Computed values

With r2SCAN+D3(BJ), we obtain for orthorhombic ZnSiN2 (Pna21) (+1% biaxial strain in the (001) plane) an atomic volume of 10.3 Å³/atom.
With HISS, we obtain for tetragonal Ti<sub>4</sub>RuPd intermetallic (P4/mmm) (-2% biaxial strain in the (001) plane) a calculated energy band gap of 0.00 eV.
Calculations on cubic Cs<sub>3</sub>TeO<sub>4</sub>F (P-43m) (+3% biaxial strain in the (111) plane, other dimensions held) with DFT-PBEsol yield a lowest optical-branch frequency at the BZ center (negative for an imaginary mode) of 40.22 1/cm, an average ε<sub>∞</sub> of 2.537, a n<sub>avg</sub> (long-wavelength limit, mean over directions) of 1.593 and a double refraction (n<sub>e</sub> − n<sub>o</sub>) of 0.001.
With r2SCAN+D3(BJ)-ATM, we obtain for tetragonal BiCs<sub>2</sub>OF<sub>5</sub> (I4mm) an atomic volume of 22.0 Å³/atom.
With DFT-HSE06, we obtain for Ge2Sn5C (Amm2) a calculated energy band gap of 0.00 eV.
Calculations on rhombohedral sodium tantalum bismuth oxide (Na<sub>2</sub>TaBiO<sub>6</sub>) (R3) (at 2 GPa) with DFT-HSE06 yield a calculated energy band gap of 2.88 eV.
Calculations on rhombohedral BiSbAs<sub>2</sub> (R3m) with DFT (LDA) (remark: doubtful) yield a mean magnitude of the group velocity on the Fermi surface of 5.038 10⁵ m/s.
With SCAN, we obtain for tetragonal tungsten germanide (WGe<sub>2</sub>) (I4/mmm) (-0.5% uniaxial strain along [110]) an electronic DOS in a window of about ±0.2 eV centered on the Fermi energy of 0.184 states/eV per atom and a mean magnitude of the group velocity on the Fermi surface of 4.792 10⁵ m/s.
In the lab, Ga (Cmcm) shows a volume of 18.63 Å³/atom (220 K, diffraction). Calculations on rhombohedral Ga (R-3m) with PET-OMat-S (machine-learned potential) yield an atomic volume of 22.9 Å³/atom.
With DFT-PBEsol, we obtain for monoclinic lutetium indium tin oxide (Lu<sub>2</sub>InSn<sub>3</sub>O<sub>6</sub>) (C2/m) a lowest optical-branch frequency at the BZ center (negative for an imaginary mode) of 47.20 1/cm.
Calculations on hexagonal MoNiGa intermetallic (P-62m) (on the lattice of TaNiGa) with DFT-PBEsol yield an electronic DOS in a window of about ±0.2 eV centered on the Fermi energy of 1.254 states/eV per atom.
With AM05, we obtain for triclinic Ta<sub>4</sub>Mn intermetallic (P-1) a calculated energy band gap of 0.00 eV.